| compound | symmetry | case | lab value | theory | remark | result |
|---|---|---|---|---|---|---|
| Ca2NH | R-3m | - | Ca2NH (Fd-3m): volume 16.28 Å³/atom (293 K, diffraction) | vdW-DF2 | - | volume 16.7 Å³/atom |
| InAlN2 | R-3m | - | - | DFT (PBEsol) | without LO-TO splitting | top optical phonon 607 cm-1 |
| TiO2 | Pnma | - | TiO2 (rutile, P42/mnm): bulk modulus 217.1 GPa | DFT (PBEsol) | - | bulk modulus 65 GPa |
| WIr2Cu | P4/mmm | lattice parameters set to WIr2Al values | - | DFT (PBE) | - | density of states within about 0.2 eV of the Fermi level 0.765 states/eV per atom; mean Fermi velocity 5.411 10⁵ m/s |
| InBN2 | P-4m2 | (110) biaxial strain, ε = -1% | - | DFT (PBEsol) | - | lattice constant a 2.917 Å; lattice constant c 4.598 Å; density 6.523 g/cm³; mean distance to the nearest neighbour 1.769 Å; shortest distance from In to its first shell of neighbours 2.098 Å; longest distance from In to its first shell of neighbours 2.098 Å |
| ordered AlP0.5Sb0.5 | P-4m2 | - | - | PET-OMAD-S (machine-learned potential) | without LO-TO splitting | top optical phonon 385 cm-1 |
| c-BP | - | (001) biaxial strain, ε = -1.5% | unstrained BP (F-43m): shear modulus 136 GPa, Young's modulus 324 GPa, Poisson's ratio 0.15 (polycrystal, derived from nanoindentation modulus and X-ray bulk modulus) | DFT (PBEsol) | - | shear modulus (Hill average) 168.2 GPa; Young's modulus (Hill average) 387.1 GPa; energy relative to the unstrained cell 6.558 meV/atom; mean in-plane stress, positive in tension -6.156 GPa; Poisson's ratio (Hill average) 0.150 |
| HfTaNb2C4 | I-4m2 | - | - | DFT (PBEsol) | - | volume 11.3 Å³/atom |
| CdTe | - | (001) biaxial strain, ε = +1% | - | Stillinger-Weber (force field) | - | energy relative to the unstrained cell 0.985 meV/atom; mean in-plane stress, positive in tension 0.454 GPa |
| tr3-CaSi2 | - | +2.4% strain along the [11-20] axis, no transverse cell relaxation | - | PET-OMat-S (machine-learned potential) | - | energy relative to the unstrained cell 5.010 meV/atom; uniaxial stress, positive in tension 2.833 GPa |
| ordered K0.5Na0.5I | P4/mmm | - | - | DFT (PBEsol) | - | density 3.434 g/cm³; mean distance to the nearest neighbour 3.367 Å; mean distance from Na to its 6 nearest neighbours 3.368 Å; mean distance from K to its 6 nearest neighbours 3.368 Å |
| hexagonal Ti3Sn | - | - | - | BLYP | - | density of states within about 0.2 eV of the Fermi level 1.067 states/eV per atom |